We ran PET-MAD-S 1.6 (machine-learned potential) on GaNbO₄ (gallium niobate) (I4̄) and found that its Debye temperature from elastic wave velocities is 228.2 K. When HgK₂Te₂ (I4/mmm) is calculated with PBEsol+D3(BJ), the average volume per atom is 41 Å3/atom. When In4PAsSb2 (I-4) is calculated with r2SCAN+D3(BJ) (remark: doubtful: the gap is so narrow that the bands may be inverted), the effective mass of electrons is 0.02 mₑ. As measured, SnAu (P63/mmc) has a volume of 22.35 Å³/atom (diffraction). We ran PET-OMat-S (machine-learned potential) on SnAu (P6̄m2) and found that its average volume per atom is 25 Å3/atom. We ran r2SCAN+rVV10 on InVO₄ (indium vanadate) (Cmcm) (strained +1.5% in shear between [010] and [001]) and found that its strain energy is 0.461 meV per atom and its shearing stress is 0.737 GPa. When HgBe₃S₃Se (R3m) is calculated with BEEF-vdW, the formation energy from the elements is -0.7 eV per atom. When AlZnAgTi (Pmmm) is calculated with MS-B86bl, the calculated band-gap energy is 0.0 eV. When Sn4ZrS4Se6 (P3m1) is calculated with PET-OMAD-S+D3(BJ) (machine-learned potential), the c44 is 15.79 GPa and the Hill-averaged Poisson ratio is 0.267. When Ga₃Au₂Y (P6/mmm) is calculated with PET-MAD-S 1.6 (machine-learned potential), the average volume per atom is 19 Å3/atom. When beta-gallium(III) oxide (ε_biax = +1.5% in the (010) plane) is calculated with PBEsol, the strain energy is 4.791 meV per atom and the mean in-plane stress σ∥ (positive = tensile) is 5.039 GPa. We ran r2SCAN+rVV10 on SrNbNO2 (I4cm) (+1% uniaxial strain along [110], other dimensions held) and found that its strain energy is 1.225 meV per atom and its uniaxial stress (tension positive) is 2.929 GPa. We ran PBEsol on BeMg₄Se₂Te₃ (Imm2) and found that its bulk modulus K is 44 GPa. We ran AM05 on RhZnF₆ (R3̄) and found that its net spin moment is 0.1 μ_B/atom. We ran GFN1-xTB (tight binding) on AlB₃P₄ (Cm) (+1.6% (010) biaxial strain, out-of-plane dimension fixed) and found that its calculated band-gap energy is 0.3 eV. When AgLaOSe (P4/nmm) is calculated with vdW-DF2, the effective mass of electrons is 0.24 mₑ. When AuRu₂Y₃ (P4/mmm) is calculated with PBEsol (remark: doubtful), the density of states within about 0.2 eV of the Fermi energy is 0.498 states/eV per atom. In experiments on InN (P63mc), the volume is 15.39 Å³/atom (diffraction). When rock-salt indium nitride is calculated with vdW-DF3-opt2, the average volume per atom is 13 Å3/atom. We ran PET-OMAD-S (machine-learned potential) on Ga4Al3N7 (R3m) and found that its average volume per atom is 11 Å3/atom. We ran HSE06 on Zn₂Ba₂SiGe (P6̄m2) and found that its formation energy from the elements is -0.5 eV per atom. We ran LDA on Al2CO (R-3m) and found that its formation energy from the elements is -1.5 eV per atom. We ran PBEsol on Sn₃Rh₃Zr₃Li₂Na (Imm2) (pressure: 6 GPa) and found that its calculated band-gap energy is 1.4 eV. We ran r2SCAN on GaSc₃O (Pmmm) and found that its formation energy from the elements is -1.6 eV per atom. When InTlFr₂Br₆ (Fm3̄m) is calculated with PBEsol+D3(BJ)-ATM+SOC, the effective mass of electrons is 0.26 mₑ. We ran LDA on Ti₃TaGe₂ (I4mm) and found that its formation energy from the elements is -0.6 eV per atom.